{"compound": "CaSnV2O8", "space_group": "C2/m", "method": "r2SCAN meta-GGA", "computed minimum vertical gap between the valence and conduction bands [eV]": 3.86, "computed band gap including spin-orbit coupling [eV]": 3.48}
{"compound": "FeAlO3", "space_group": "Pna21", "method": "r2SCAN+U", "computed minimum vertical gap between the valence and conduction bands [eV]": 2.74}
{"compound": "Cl4CuGa", "space_group": "P-42c", "method": "r2SCAN meta-GGA", "computed minimum vertical gap between the valence and conduction bands [eV]": 2.39}
{"compound": "skutterudite As12Os4Th", "method": "r2SCAN meta-GGA", "computed minimum vertical gap between the valence and conduction bands [eV]": 0.79, "computed band gap including spin-orbit coupling [eV]": 0.53}
{"compound": "Ca4OPSb", "space_group": "I4mm", "method": "r2SCAN meta-GGA", "computed minimum vertical gap between the valence and conduction bands [eV]": 1.68, "computed band gap including spin-orbit coupling [eV]": 1.39}
{"compound": "ZnScInS4", "space_group": "Imma", "method": "r2SCAN meta-GGA", "computed minimum vertical gap between the valence and conduction bands [eV]": 1.67}
{"compound": "MnO6SbSr2", "space_group": "I4/m", "method": "r2SCAN+U", "computed minimum vertical gap between the valence and conduction bands [eV]": 1.52, "computed band gap including spin-orbit coupling [eV]": 0.81}
{"compound": "O5SiZn2", "space_group": "Imm2", "method": "r2SCAN meta-GGA", "computed minimum vertical gap between the valence and conduction bands [eV]": 2.98}
{"compound": "zinc-blende MnSe", "space_group": "F-43m", "method": "r2SCAN meta-GGA", "computed minimum vertical gap between the valence and conduction bands [eV]": 2.24, "lab value": "MnSe (F-43m): band gap 3.4 eV (film)"}
{"compound": "BiCuO2", "space_group": "C2/m", "method": "r2SCAN meta-GGA", "computed minimum vertical gap between the valence and conduction bands [eV]": 1.61, "computed band gap including spin-orbit coupling [eV]": 0.97}
{"compound": "pyroxene Ge2NaO6V", "method": "r2SCAN+U", "computed minimum vertical gap between the valence and conduction bands [eV]": 1.75}
{"compound": "Cu2GeS3 (copper germanium sulfide)", "space_group": "Cmc21", "method": "r2SCAN meta-GGA", "computed minimum vertical gap between the valence and conduction bands [eV]": 0.70, "lab value": "Cu2GeS3 (Cc): band gap 1.65 eV (powder, 295 K, quantum-efficiency edge)"}
{"compound": "CuGaSeTe", "space_group": "I212121", "method": "r2SCAN+rVV10", "computed minimum vertical gap between the valence and conduction bands [eV]": 0.56, "computed band gap including spin-orbit coupling [eV]": 0.44, "lab value": "CuGaSeTe (I-42d): band gap 1.4 eV (film, optical transmittance and reflectance), band gap 1.5 eV (film, optical transmittance and reflectance)"}
{"compound": "RbFeMo2O8 (rubidium iron molybdate)", "space_group": "P-3m1", "method": "r2SCAN+U", "computed minimum vertical gap between the valence and conduction bands [eV]": 2.93}
{"compound": "stranskiite (As2CuO8Zn2)", "method": "r2SCAN meta-GGA", "computed minimum vertical gap between the valence and conduction bands [eV]": 1.84}
{"compound": "Sr2PtHfO6", "space_group": "C2/m", "method": "r2SCAN meta-GGA", "computed minimum vertical gap between the valence and conduction bands [eV]": 2.24, "computed band gap including spin-orbit coupling [eV]": 2.11}
{"compound": "BaCa(CO3)2 (barium calcium carbonate)", "space_group": "P21/m", "method": "r2SCAN meta-GGA", "computed minimum vertical gap between the valence and conduction bands [eV]": 5.44}
{"compound": "K2MnO7V2", "space_group": "P-421m", "method": "r2SCAN+U", "computed minimum vertical gap between the valence and conduction bands [eV]": 2.46}
{"compound": "BaZn3V2O8(OH)2", "space_group": "R-3m", "method": "r2SCAN meta-GGA", "computed minimum vertical gap between the valence and conduction bands [eV]": 3.44}
{"compound": "AlNNd2O3", "space_group": "I4mm", "method": "r2SCAN meta-GGA", "remark": "4f levels left out", "computed minimum vertical gap between the valence and conduction bands [eV]": 1.43}
{"compound": "Na2Cu2TeO6", "space_group": "C2/m", "method": "r2SCAN meta-GGA", "computed minimum vertical gap between the valence and conduction bands [eV]": 1.65, "computed band gap including spin-orbit coupling [eV]": 1.60}
{"compound": "HgRb2SnTe4", "space_group": "I-42m", "method": "r2SCAN+rVV10", "computed minimum vertical gap between the valence and conduction bands [eV]": 1.14, "computed band gap including spin-orbit coupling [eV]": 0.59}
{"compound": "Tl3PO4 (thallium(I) phosphate)", "space_group": "P63", "method": "r2SCAN meta-GGA", "computed minimum vertical gap between the valence and conduction bands [eV]": 3.17, "computed band gap including spin-orbit coupling [eV]": 2.81}
{"compound": "AuO2Rb", "space_group": "Cmcm", "method": "r2SCAN meta-GGA", "computed minimum vertical gap between the valence and conduction bands [eV]": 2.33, "computed band gap including spin-orbit coupling [eV]": 1.98}
{"compound": "Ba3ClInS4", "space_group": "I4/mcm", "method": "r2SCAN+rVV10", "computed minimum vertical gap between the valence and conduction bands [eV]": 3.37}
{"compound": "Sr3SeS2", "space_group": "P-3m1", "method": "r2SCAN+rVV10", "computed minimum vertical gap between the valence and conduction bands [eV]": 3.16}
{"compound": "Li2O2", "space_group": "C2/m", "method": "r2SCAN meta-GGA", "computed minimum vertical gap between the valence and conduction bands [eV]": 3.49, "lab value": "Li2O2 (P63/mmc): optical gap 3.0 eV (powder, 295 K, UV/Vis diffuse reflectance)"}
{"compound": "CrMoS2Se2", "space_group": "P-6m2", "method": "r2SCAN+rVV10", "computed minimum vertical gap between the valence and conduction bands [eV]": 0.70}
{"compound": "AlOCl", "space_group": "Pmmn", "method": "r2SCAN+rVV10", "computed minimum vertical gap between the valence and conduction bands [eV]": 6.89}
{"compound": "Ag2O5Te", "space_group": "Cc", "method": "r2SCAN meta-GGA", "computed minimum vertical gap between the valence and conduction bands [eV]": 0.58, "computed band gap including spin-orbit coupling [eV]": 0.55}
{"compound": "BaSn2O3", "space_group": "C2/c", "method": "r2SCAN meta-GGA", "computed minimum vertical gap between the valence and conduction bands [eV]": 1.79, "computed band gap including spin-orbit coupling [eV]": 1.37}
{"compound": "AsLaTe", "space_group": "Pnma", "method": "r2SCAN+rVV10", "computed minimum vertical gap between the valence and conduction bands [eV]": 0.27, "computed band gap including spin-orbit coupling [eV]": 0.19}